DFT results

AlB5As6 in #38 by PBE+D3(BJ) (remark: doubtful) -> electronic DOS in a window of about ±0.4 eV centered on the Fermi energy 0.071 states/eV per atom
zincblende BeO by r²SCAN (remark: doubtful: it includes the strain energy of another functional's geometry) -> formation energy from the elements -2.9 eV atom⁻¹; vs experiment: BeO (P63mc): formation enthalpy -609.4 kJ/mol (298 K)
Li2GeO3 in #36, -1.6% (001) biaxial strain by HSE06@PBE -> theoretical lowest direct bandgap 5.648 eV; vs experiment: unstrained Li2GeO3 (Cmc21): optical gap 6.0 eV
cubic TiBaO3, +1.5% strain applied along the [001] axis by PET-MAD-S 1.6 (machine-learned potential) -> volume 13 A^3/atom; vs experiment: unstrained TiBaO3 (Pm-3m): volume 12.86 Å³/atom (diffraction)
ordered GeS0.5Se0.5, 2D form, +0.5% in-plane uniaxial strain perpendicular to the shortest lattice vector by LDA -> E_vac − E_CBM 3.5 eV
SnAs2Se4, 2D form by HSE (remark: doubtful: the step to a band edge, which was taken from another method's bands, may not hold here) -> theoretical E_gap 0.4 eV
GeBiSbTe4, 2D form by GGA-PBEsol (remark: doubtful) -> valence band maximum below the vacuum level 5.2 eV
ordered Sc0.6Ga0.4N in #166 by GGA-PBE -> hole conductivity effective mass (directional harmonic mean) 0.638 mₑ
ScTaInC in P3m1, P3m1 order with 33% unlike pairs by GGA-PBEsol -> electronic DOS in a window of about ±0.4 eV centered on the Fermi energy 0.349 states/eV per atom, total energy with respect to the P-6m2-ordered phase -3.019 meV atom⁻¹
MoTi3Si4 in #47, -2.25% (010) biaxial strain by GGA-PBEsol -> longest Si bond length in the first coordination shell 2.889 Å, lattice strain perpendicular to the (010) planes 2.914 %
InNi2Sr2 in #15 by GGA-PBE -> lattice parameter along the a axis 10.14 Å, unit-cell parameter b 6.029 Å, lattice constant c 8.054 Å, β (conventional cell) 102.7 degrees
ordered NiSi0.25Ge0.75 in #6, +2% biaxial strain parallel to (001), zero out-of-plane strain by LDA -> electronic DOS in a window of about ±0.2 eV centered on the Fermi energy 0.328 states/eV per atom